Co3Ni12Ga (Im-3m) by DFT-PBEsol → phonon-limited electrical resistivity at 300 K in the lowest-resistivity direction 3.55 μΩ-cm, mean spin polarisation of the phonon-limited current 89 %, magnitude of the mean phonon-limited current spin polarization 89 %, max. current spin polarization P_max over all directions (e–ph scattering only) 89 %
VTiB4 (P6/mmm) by DFT (r2SCAN) → total magnetic moment per atom 0.0 μB per atom
LiSi (I41/a) by DFT (r2SCAN) → E_form -0.2 eV per atom; vs measured: formation enthalpy = -36.61 kJ/mol (powder, 298 K)
AlPtTa6 (Pm-3) by DFT (r2SCAN) → total magnetic moment per atom 0.0 μB per atom